Calculations on K2Se5 (space group Cmcm) (compare: mixture) with LDA yield a LDA equilibrium volume of 26.08 Å^3/atom and an E_form calculated within the LDA of -0.616 eV atom⁻¹.

With LDA, we obtain for tetragonal FeNi₂P₂ (space group P4̄m2) (compare: mixture) a LDA equilibrium volume of 11.25 Å^3/atom and an E_form calculated within the LDA of -0.569 eV atom⁻¹.

Calculations on RhIr3B (space group P3m1) (compare: mixture) with LDA yield a LDA equilibrium volume of 12.30 Å^3/atom and an E_form calculated within the LDA of -0.103 eV atom⁻¹.

Calculations on UO2(SO4) (space group P42/m) (compare: structure) with LDA yield a LDA equilibrium volume of 13.84 Å^3/atom and an E_form calculated within the LDA of -2.423 eV atom⁻¹. As measured, UO2(SO4) (β, P21/c) has a formation enthalpy of -1845.1 kJ/mol (298.15 K, solution calorimetry). As measured, UO2(SO4) (P21/c) has a volume of 15.08 Å³/atom (diffraction).

With LDA, we obtain for hexagonal CaCdSn (space group P6̄2m) (compare: structure) a LDA equilibrium volume of 24.47 Å^3/atom and an E_form calculated within the LDA of -0.586 eV atom⁻¹.

With LDA, we obtain for rhombohedral Br₃Cl₃Mg₂Na₂ (space group R3) (compare: mixture) a LDA equilibrium volume of 23.00 Å^3/atom and an E_form calculated within the LDA of -1.753 eV atom⁻¹.

With LDA, we obtain for fluorite-type CuAl2 (space group Fm-3m) (compare: mixture) a LDA equilibrium volume of 15.19 Å^3/atom and an E_form calculated within the LDA of -0.216 eV atom⁻¹. When CuAl2 (I4/mcm) is measured, the volume is 14.96 Å³/atom (diffraction). When CuAl2 (θ, I4/mcm) is measured, the formation enthalpy is -40.2 kJ/mol.

Calculations on triclinic B₁₆Li₅NdO₂₈ (space group P1) (compare: mixture) with LDA (remark: 4f levels left out) yield a LDA equilibrium volume of 9.11 Å^3/atom and an E_form calculated within the LDA of -2.758 eV atom⁻¹.

With LDA, we obtain for monoclinic Br₆Cs₂GeSn (space group P2₁/m) (compare: mixture) a LDA equilibrium volume of 33.67 Å^3/atom and an E_form calculated within the LDA of -1.147 eV atom⁻¹.

Calculations on hexagonal As₂P₃Pd₉Sr (space group P6₃/mmc) (compare: mixture) with LDA yield a LDA equilibrium volume of 16.71 Å^3/atom and an E_form calculated within the LDA of -0.604 eV atom⁻¹.

With LDA, we obtain for orthorhombic SrB₂O₄ (strontium metaborate) (space group Pbcn) (compare: structure) a LDA equilibrium volume of 11.63 Å^3/atom and an E_form calculated within the LDA of -3.006 eV atom⁻¹. Measurements on SrB2O4 (Pbcn) find a volume of 12.26 Å³/atom (293 K, diffraction).

With LDA, we obtain for β-thorium(IV) chloride (compare: structure) a LDA equilibrium volume of 25.49 Å^3/atom and an E_form calculated within the LDA of -2.415 eV atom⁻¹. Experimentally, it has a volume of 26.88 Å³/atom (diffraction) and a formation enthalpy of -1186.6 kJ/mol (298.15 K).